Within PBE, BaCaO6Ti2 (Amm2) ((001) in-plane biaxial strain of +2%, no out-of-plane cell relaxation) is found to have a frequency of the lowest Γ-point optical mode (negative values denote imaginary frequencies) of -131.7 cm^-1, an average high-frequency dielectric constant of 5.582 and a n_avg (long-wavelength limit, mean over directions) of 2.363. Within r2SCAN, hcp Pt (P63/mmc) is found to have an average volume per atom of 15.5 Å³ per atom. In the lab, Pt (Fm-3m) shows a volume of 15.08 Å³/atom (diffraction). PZT 50/50 (Pb2ZrTiO6) (Pmm2) (+1% (010) biaxial strain) was studied in PBEsol, where its cell length a equals 4.052 Å, its b-axis lattice constant equals 7.886 Å, its length of lattice vector c equals 4.307 Å, its calculated density equals 7.837 g cm⁻³, its average nearest-neighbor distance equals 2.035 Å and its shortest center-to-vertex distance in the Zr coordination polyhedron equals 1.969 Å. Within PBEsol, MnFePd6 (P4/mmm) is found to have a magnetic moment per atom of 1.09 μB/atom. rock-salt cadmium sulfide (Fm-3m) was studied in r2SCAN (remark: doubtful: it includes the strain energy of another functional's geometry), where its ΔE relative to the ZB phase equals 80.34 meV/atom. KHV2O6 (R3) was studied in PET-MAD-S 1.6+D3(BJ) (machine-learned potential), where its average volume per atom equals 12.3 Å³ per atom. Within PBEsol, Cd2MgS4Zn (P3m1) (uniaxial strain ε = -0.8% along [11-20]) is found to have an average electron effective mass of 0.17 m₀. SSe3VZr (P3m1) was studied in LDA, where its magnetic moment per atom equals 0.18 μB/atom. C5Nb2Zr3 (I4/mmm) was studied in PBEsol, where its electronic DOS in a window of about ±0.2 eV centered on the Fermi energy equals 0.302 states/eV per atom. Within LDA, S4SnZr (P-3m1) is found to have a calculated bandgap energy of 0.61 eV. Within PW91, Co2RhRu (P3m1) (-0.75% (0001) biaxial strain) is found to have an electronic DOS in a window of about ±0.2 eV centered on the Fermi energy of 1.046 states/eV per atom, an avg. Fermi velocity vF of 3.694 10⁵ m/s, a spin polarization near the Fermi level of -7.40 % and a maximum atom-resolved spin moment of 1.683 μ_B. TiMoSe2Te2 (P-6m2) (+1.6% biaxial strain in the (0001) plane, other dimensions held) was studied in PBE+D3(BJ), where its electronic DOS in a window of about ±0.2 eV centered on the Fermi energy equals 0.417 states/eV per atom, its elastic strain energy equals 3.954 meV/atom and its average of the two in-plane principal stresses (tension taken as positive) equals 2.113 GPa. Within PBEsol, WGe2 (I4/mmm) (at 4.5 GPa) is found to have an electronic DOS in a window of about ±0.2 eV centered on the Fermi energy of 0.270 states/eV per atom and an avg. Fermi velocity vF of 4.693 10⁵ m/s. Within PBE0@PBE, rhombohedral Ba2BiO6Ta (-2% (0001) biaxial strain) is found to have a calculated direct band gap of 4.499 eV. When Ba2BiO6Ta (R-3) is measured, the band gap is 3.2 eV (film, 40 nm, optical absorption). Within revPBE, CaCo2Ge2 (I4/mmm) (in the CaPd2Ge2 lattice) is found to have an electronic DOS in a window of about ±0.2 eV centered on the Fermi energy of 0.643 states/eV per atom, a spin polarization near the Fermi level of 7.84 % and a maximum atom-resolved spin moment of 0.576 μ_B. HfNbSi4Zr2 (Pmmm) was studied in PBEsol, where its E_form equals -0.55 eV per atom.